According to MACE-MPA-0 (machine-learned potential), CaY2TiO6 in R3, No. 146 has a formation enthalpy of -3.44 eV/atom.
According to r2SCAN, V3Te4 in P6_3/m, No. 176 has a calculated band gap Eg of 0.00 eV.
According to PET-MAD-S 1.6 (machine-learned potential), CsLuTeSe in R3m, No. 160 has a bulk modulus B of 34 GPa.
At the HSE06 level, Ta3In3Al2 in P-62m, No. 189 shows a lowest zone-center optical phonon frequency (negative if imaginary) of 60.34 cm⁻¹.
At the r2SCAN level, PbSc2HfO6 in R3 shows a cell volume per atom of 13.0 Å^3/atom.
At the optB86b-vdW level, Ga2SbS4 in I4/m, No. 87 (remark: doubtful: it includes the strain energy of another functional's geometry) shows a formation enthalpy of -0.54 eV/atom.
According to r2SCAN, normal spinel copper(II) gallate has a lowest zone-center optical phonon frequency (negative if imaginary) of -1435 cm⁻¹.
According to LDA, L10 VPt has a cell volume per atom of 13.5 Å^3/atom. Experimentally, it has a volume of 14.08 Å³/atom (diffraction).
At the vdW-DF-cx level, TiAuIn2 in P4/mmm, No. 123 shows a lowest zone-center optical phonon frequency (negative if imaginary) of 60.74 cm⁻¹.
According to HSE06, In2PbI6 in R3 has a calculated lowest direct bandgap of 1.850 eV and a directional harmonic mean hole mass ⟨1/mh*⟩⁻¹ of 2.579 mₑ.
At the r2SCAN level, Y2CuZnBi2O2 in P-4m2, No. 115 (remark: without LO-TO splitting) shows a top zone-centre optical mode of 492 cm⁻¹.
At the r2SCAN level, Na5CuSb2 in R-3m, No. 166 shows a cell volume per atom of 26.5 Å^3/atom.